Computed values

Experimentally, bulk HfSe2 (1T, P-3m1) has a smallest direct gap of 2.02 eV (reflectivity). According to DFT (LDA), a sheet of 1T-HfSe2 (P-3m1) (2 layers) has a theoretical minimum direct energy gap of 1.561 eV.

According to DFT-PBE, the Hf4PtCd (100) surface (C2/m) (11.5-Å-thick slab) has a nearest-neighbor distance averaged over all atoms of 2.833 angstrom, a distance between the top and bottom atomic planes of the slab of 9.577 angstrom and a smallest interatomic separation of 2.675 angstrom.